First-principles data

PET-MAD-S 1.6 (machine-learned potential) run on hexagonal Mg-Li compound Mg7Li (P-6m2) finished: volume = 22.2 Å³ per atom
SevenNet-l3i5 (machine-learned potential) run on tetragonal Ca4PSbO (I4mm), +1.6% biaxial strain in the (001) plane finished: volume = 24.8 Å³ per atom
DFT-PBEsol run on GaAl3Sb4 (Pmm2) finished: volume = 27.9 Å³ per atom
MACE-MPA-0 (machine-learned potential) run on rhombohedral Cu-Ag-Sn compound Cu3Ag3Sn2 (R3m) finished: volume = 17.1 Å³ per atom
rev-vdW-DF2 run on trigonal Ge3Si5C5Sn3 (P3m1) finished: volume = 16.4 Å³ per atom
DFT-PBEsol run on hexagonal zirconium zinc phosphide (ZrZnP) (P-62m), -1.2% uniaxial strain along [0001] finished: volume = 15.5 Å³ per atom
WC run on rhombohedral ordered Sc0.75In0.25N (R-3m) finished: volume = 11.6 Å³ per atom
vdW-DF-cx run on θ-TaN (P-6m2) finished: volume = 10.7 Å³ per atom; vs expt.: volume 10.78 Å³/atom (diffraction)
PBE+U run on monoclinic calcium copper vanadium oxide (Ca3CuVO6) (C2/c) finished: volume = 12.3 Å³ per atom
DFT-PBEsol run on trigonal Al2InSb2As (P3m1), at 6 GPa finished: volume = 26.2 Å³ per atom
DFT (r2SCAN) run on ε-FeSi (P213) finished: volume = 10.8 Å³ per atom
GFN1-xTB (tight binding) run on WMo3S8 (Pmm2), +2.4% biaxial strain in the (001) plane (remark: doubtful: it relaxed to a cell whose proportions differ from the given one's by over 8%) finished: volume = 18.3 Å³ per atom
PET-OMat-S (machine-learned potential) run on orthorhombic W-Re compound W3Re (Immm), -0.8% uniaxial strain along [010] finished: volume = 15.8 Å³ per atom
vdW-DF-cx run on monoclinic lead mercury telluride (Pb3Hg2Te5) (C2/m) finished: volume = 31.5 Å³ per atom
DFT-PBEsol run on zinc-blende CuCl (F-43m) finished: volume = 18.6 Å³ per atom; vs expt.: volume 19.90 Å³/atom (diffraction)
DFT-PBEsol run on trigonal SnSi2Ge3 (P3m1) finished: volume = 23.7 Å³ per atom
DFT (r2SCAN) run on tetragonal ordered PbS0.5Se0.5 (P4/nmm) finished: volume = 28.1 Å³ per atom
vdW-DF run on Hf4NbN5 (I4/mmm) finished: volume = 11.9 Å³ per atom
PW91 run on tetragonal barium silver indium oxide (Ba2AgInO4) (P4/mmm) finished: volume = 19.1 Å³ per atom
GFN1-xTB (tight binding) run on Ga2AlP3 (P3m1) finished: volume = 22.1 Å³ per atom
PET-MAD-S 1.6 (machine-learned potential) run on monoclinic ordered Sn0.5Si0.5O2 (P21), -1% biaxial strain in the (010) plane finished: volume = 14.3 Å³ per atom
DFT-PBEsol run on cubic barium zinc molybdenum oxide (Ba2ZnMoO6) (Fm-3m) finished: volume = 13.1 Å³ per atom
DFT-PBE run on tetragonal CPb3 (P-4m2), +2% biaxial strain in the (001) plane finished: volume = 29.6 Å³ per atom
rigid-ion Morse (force field) run on cubic BaTiO3 (Pm-3m), +0.8% biaxial strain in the (001) plane finished: volume = 12.9 Å³ per atom; vs expt.: unstrained BaTiO3 (Pm-3m): volume 12.86 Å³/atom (diffraction)
Stillinger-Weber (force field) run on tetragonal Zn3SeTe2 (I-4m2) finished: volume = 26.5 Å³ per atom
DFT (r2SCAN) run on hexagonal barium titanium telluride (BaTiTe3) (P63/mmc), +2% biaxial strain in the (0001) plane finished: volume = 33.6 Å³ per atom
DFT-PBE run on SrRuO3 (Imma), +0.75% biaxial strain in the (001) plane finished: volume = 12.5 Å³ per atom; vs expt.: unstrained SrRuO3 (Pnma): volume 12.08 Å³/atom (diffraction)
PBE+D3(BJ) run on β-InSe (P63/mmc), at 1.5 GPa finished: volume = 27.9 Å³ per atom
PET-OMat-S (machine-learned potential) run on stannite Cu2ZnGeS4 (I-42m), at 4 GPa finished: volume = 18.2 Å³ per atom
optB88-vdW run on In4Se3S (P3m1) finished: volume = 30.3 Å³ per atom
GFN1-xTB (tight binding) run on monoclinic ordered Sc0.125In0.875N (C2/m), -3% uniaxial strain along [001] finished: volume = 11.1 Å³ per atom
PET-OMAD-S (machine-learned potential) run on rhombohedral ordered Hf0.2Ti0.8N (R-3m), +1% biaxial strain in the (0001) plane finished: volume = 9.8 Å³ per atom